compound & symmetry & case & theory & remark & calculated band gap [eV] & experiment \\
\hline
Sn$_{2}$ZrBa$_{3}$O$_{9}$ & P4/mmm & in the Ba$_{3}$ZrTi$_{2}$O$_{9}$ lattice & DFT-HSE06 & - & 4.19 & - \\
CrGa4 & Im-3m & - & MS2 & - & 0.00 & - \\
TlLa$_{3}$ & Pm$\bar{3}$m & (001) in-plane biaxial strain of +1.2% & MS2 & - & 0.00 & unstrained TlLa3 (L1_2, AuCu3 type, Pm-3m): band gap = 0 eV (a metal, no gap) \\
ordered In$_{0.5}$Ga$_{0.5}$Se & I4/mcm & - & DFT-PBE & - & 0.23 & - \\
TiSiCSn & R3m & - & vdW-DF-cx & - & 0.00 & - \\
naquite (FeSi) & - & uniaxial [001] strain of +0.8% & GW (G0W0 from PBEsol) & doubtful: the step to a band edge, which was taken from another method's bands, may not hold here & 0.17 & unstrained FeSi (B20 cubic chiral, P213): band gap = 0.06 eV (single crystal, electrical resistivity) \\
HfPb$_{2}$GeSi$_{2}$N$_{8}$ & Cm & in the Sn$_{2}$HfGeSi$_{2}$N$_{8}$ lattice & DFT-PBEsol & - & 0.64 & - \\
ordered PdCoGe$_{0.5}$Si$_{0.5}$ & P$\bar{6}$m2 & in the Pd$_{2}$Ir$_{2}$GeSi lattice & DFT (LDA) & - & 0.00 & - \\
ordered Ga$_{0.5}$Al$_{0.5}$N & R$\bar{3}$m & at 12 GPa & DFT-PBEsol & - & 2.68 & - \\
Sn$_{2}$CSi$_{5}$ & Cmm2 & at 3 GPa & DFT (LDA) & - & 0.00 & - \\
ReTiSi & P$\bar{6}$2m & - & DFT (LDA) & - & 0.00 & - \\
Ga3AlP4 & Pmm2 & - & GW (G0W0 from PBEsol) & - & 2.13 & - \\